SnMoS2Se2 [Pm], under 8 GPa | LDA | density of states within about 0.2 eV of the Fermi energy 0.480 states/eV per atom
CuNi5Zn2 [I4/mmm], fixed CuNi5Al2 cell | LDA | density of states within about 0.2 eV of the Fermi energy 1.123 states/eV per atom | highest spin moment of any atom 0.000 Bohr magnetons
Ag7Ge [Fm-3m], fixed Pd7Ge cell | OFR2 | density of states within about 0.2 eV of the Fermi energy 0.238 states/eV per atom
FeMn5 [P4/mmm] | PBEsol (remark: doubtful) | density of states within about 0.2 eV of the Fermi energy 1.305 states/eV per atom | spin polarization around the Fermi energy -10.36 % | highest spin moment of any atom 1.233 Bohr magnetons
lanthanum titanium trioxide [P3m1] | r2SCAN | density of states within about 0.2 eV of the Fermi energy 0.412 states/eV per atom | spin polarization around the Fermi energy 100 % | highest spin moment of any atom 0.904 Bohr magnetons [experiment: LaTiO3 (Pnma): ordered moment = 0.57 μB (for Ti, at a low temperature, by neutron diffraction, on a powder)]
ZrSnSSe3 [Cm], (100) plane strained biaxially by -0.8% | v2-sregTM | density of states within about 0.2 eV of the Fermi energy 0.168 states/eV per atom
tetramanganese nitride [Pm-3m], (110) plane strained biaxially by +1.5% | LDA | density of states within about 0.2 eV of the Fermi energy 0.951 states/eV per atom | spin polarization around the Fermi energy 55.98 % | highest spin moment of any atom 2.717 Bohr magnetons | E_MCA (positive: easy axis, negative: easy plane) -0.003 meV per atom | MAE per unit volume (positive for easy-axis anisotropy) -0.047 MJ/m³ | orbital contribution to the magnetic moment of the most magnetic element 0.019 Bohr magnetons [experiment: Mn4N (Pm-3m): magnetic anisotropy constant = 0.1 MJ/m³ (298 K, uniaxial perpendicular Ku, film on SrTiO3(001), shape anisotropy corrected, magnetic torque); unstrained Mn4N (Pm-3m): ordered moment = 3.9 μB (for Mn, corner site, neutron diffraction)]
ScTiAg4 [P4/mmm], on the lattice of ScTiCu4 | r2SCAN | density of states within about 0.2 eV of the Fermi energy 0.278 states/eV per atom | spin polarization around the Fermi energy 7.49 % | highest spin moment of any atom 0.514 Bohr magnetons